Computed values

When NiO (Fm-3m) is measured, the volume is 9.11 Å³/atom (diffraction). At the DFT-PBE level, NiO (space group R-3m, #166) shows a volume of 9.2 Å³/atom.
At the PET-MAD-S 1.6 (machine-learned potential) level, Ta3Mo (space group P2/m, #10) shows a volume of 17.5 Å³/atom.
According to DFT-PBEsol, Fe3Co2Ni2 (space group Cm) has a volume of 10.9 Å³/atom.
At the DFT (LDA) level, InBNP (space group R3m, #160) shows a volume of 13.6 Å³/atom.
According to DFT-PBEsol, LaPtCdCu (space group F-43m) has a volume of 20.1 Å³/atom.
According to DFT (LDA), CuBiSbCl (space group P3m1, #156) has a volume of 28.4 Å³/atom.
According to PET-OMat-S (machine-learned potential), AuMnS2 (space group R-3m, #166) has a volume of 17.8 Å³/atom.
At the DFT-PBEsol level, Ru3Pd2Ge2Si3 (space group Cmmm) (at 3 GPa) shows a volume of 13.2 Å³/atom.
At the GFN1-xTB (tight binding) level, AlB7N8 (space group Pmm2) (at 3 GPa) shows a volume of 9.0 Å³/atom.
At the GFN1-xTB (tight binding) level, Ga5YN6 (space group Cm, #8) shows a volume of 12.7 Å³/atom.
At the rVV10 level, PtNi3Al4 (space group P4/mmm, #123) shows a volume of 12.9 Å³/atom.
Experiment gives unstrained CdSe (P63mc) a volume of 28.05 Å³/atom (diffraction). At the bond-order (force field) level, zinc blende CdSe (space group F-43m, #216) (+1% uniaxial strain along [110]) shows a volume of 27.7 Å³/atom.
At the DFT-PBE level, Bi4AsO4Br (space group C2/m) (-1% uniaxial strain along [100]) shows a volume of 20.0 Å³/atom.
According to PET-MAD-S 1.6 (machine-learned potential), Li2S3 (space group Cmc21, #36) has a volume of 18.9 Å³/atom.
In the lab, ZrN (Fm-3m) shows a volume of 11.99 Å³/atom (diffraction). According to DFT-r2SCAN, rock salt ZrN (space group Fm-3m, #225) has a volume of 12.0 Å³/atom.
At the optB88-vdW level, HfPtS4 (space group P2/m, #10) (+1.5% biaxial strain in the (100) plane) shows a volume of 21.1 Å³/atom.
At the DFT-PBE level, ZnCdAl (space group P4mm) shows a volume of 19.1 Å³/atom.
At the PET-OMat-S (machine-learned potential) level, Zr5CN4 (space group R-3m, #166) (+1.6% biaxial strain in the (10-10) plane) shows a volume of 12.6 Å³/atom.
According to GFN1-xTB (tight binding), B2NP (space group R3m, #160) has a volume of 9.0 Å³/atom.
At the DFT (LDA) level, SnTiMoTe6 (space group Cm, #8) shows a volume of 26.4 Å³/atom.
According to DFT-PBE, TiNbO4 (space group I-4m2, #119) has a volume of 12.6 Å³/atom.
In the lab, MgTiO3 (R-3) at ambient pressure shows a volume of 10.25 Å³/atom (diffraction). According to rigid-ion Morse (force field), MgTiO3 (space group P4mm, #99) (at 10 GPa) (remark: doubtful: it relaxed to a cell whose proportions differ from the given one's by over 8%) has a volume of 10.8 Å³/atom.
As measured, unstrained NaO (P-62m) has a volume of 12.40 Å³/atom (diffraction). According to DFT-PBE, NaO (space group P-62m, #189) (-1.6% biaxial strain in the (11-20) plane) has a volume of 12.5 Å³/atom.
According to DFT-r2SCAN, Al3As2Sb (space group P2/m, #10) has a volume of 20.0 Å³/atom.